With HSE06, we obtain for RbF·H2O (space group Pnma) a formation energy from the elements of -1.75 eV per atom.
Calculations on Ba4Ga2O7 (space group P2_1/c) with r²SCAN yield a formation energy from the elements of -2.66 eV per atom.
Calculations on C14 TiMn2 with r²SCAN yield a formation energy from the elements of -0.13 eV per atom. When TiMn2 (P63/mmc) is measured, the formation enthalpy is -86.75 kJ/mol (298 K, drop calorimetry).
With r²SCAN, we obtain for Y5Ni2Al3 (space group Cmcm) a formation energy from the elements of -0.45 eV per atom.
With r2SCAN+rVV10, we obtain for In4Sb3P (space group P-43m) a formation energy from the elements of -0.20 eV per atom.
With HSE06, we obtain for kesterite-type copper magnesium tin selenide a formation energy from the elements of -0.65 eV per atom.
With r²SCAN, we obtain for Sc4CoPd3 (space group P4/mmm) a formation energy from the elements of -0.77 eV per atom.
Calculations on HgIn2Se4 (space group I-4) with r2SCAN+rVV10 yield a formation energy from the elements of -0.58 eV per atom.
With HSE06, we obtain for wurtzite-derived beryllium silicon nitride a formation energy from the elements of -1.31 eV per atom.
Calculations on tolovkite (IrSbS) with r²SCAN yield a formation energy from the elements of -0.59 eV per atom.
Calculations on K2Cd3SnP4 (space group Cm) with HSEsol yield a formation energy from the elements of -0.31 eV per atom.
With r²SCAN, we obtain for Mn2Fe21B6 (space group Fm-3m) a formation energy from the elements of -0.11 eV per atom.
With r2SCAN+U, we obtain for SrCaSi (space group Pnma) a formation energy from the elements of -0.55 eV per atom.
Calculations on CdGa4P4S (space group R3m) with r2SCAN+rVV10 yield a formation energy from the elements of -0.55 eV per atom.
With r2SCAN+rVV10, we obtain for AgCdAlTe3 (space group Cm) a formation energy from the elements of -0.42 eV per atom.
Calculations on ZrSnS3 (space group Pnma) with HSE06+D3 yield a formation energy from the elements of -1.27 eV per atom.
Calculations on SrLaGa3 (space group Cmcm) (spin-unpolarized) with r2SCAN+rVV10 yield a formation energy from the elements of -0.62 eV per atom.
With r²SCAN, we obtain for molybdenum borosilicide (space group I4/mcm) a formation energy from the elements of -0.42 eV per atom.
With r²SCAN, we obtain for scandium pyrosilicate (space group P2_1/c) a formation energy from the elements of -3.38 eV per atom.
Calculations on MgHg2Te3 (space group Imm2) with r2SCAN+rVV10 yield a formation energy from the elements of -0.44 eV per atom.
With r2SCAN+rVV10, we obtain for NaGaTe2 (space group I4/mcm) a formation energy from the elements of -0.71 eV per atom.
With HSE06, we obtain for lithium metaarsenate (space group C2/c) a formation energy from the elements of -1.61 eV per atom.
With r2SCAN+U, we obtain for CuNiV4O12 (space group C2) a formation energy from the elements of -2.04 eV per atom.
With r²SCAN, we obtain for nickeline (nickel monoarsenide) (space group P6_3/mmc) a formation energy from the elements of -0.30 eV per atom. When it is measured, the formation enthalpy is -73.291 kJ/mol (single crystal, 298.15 K).
With r²SCAN, we obtain for FeCo7 (space group Fm-3m) a formation energy from the elements of -0.01 eV per atom.
Calculations on AgAlTeS (space group Cc) with HSE06 yield a formation energy from the elements of -0.67 eV per atom.
Calculations on Sc2B3C2 (space group Cmmm) with r²SCAN yield a formation energy from the elements of -0.65 eV per atom.
With r²SCAN, we obtain for TiMoB (space group Cmcm) a formation energy from the elements of -0.64 eV per atom.
Calculations on K2Ta15O32 (space group R-3) with r²SCAN yield a formation energy from the elements of -2.92 eV per atom.
With r2SCAN+U, we obtain for V5O12 (space group P21/c) a formation energy from the elements of -2.30 eV per atom.
With r2SCAN+rVV10, we obtain for BiCuP2S6 (space group R-3) a formation energy from the elements of -0.35 eV per atom.
Calculations on sodium monosilicide (space group C2/c) with r²SCAN yield a formation energy from the elements of -0.07 eV per atom.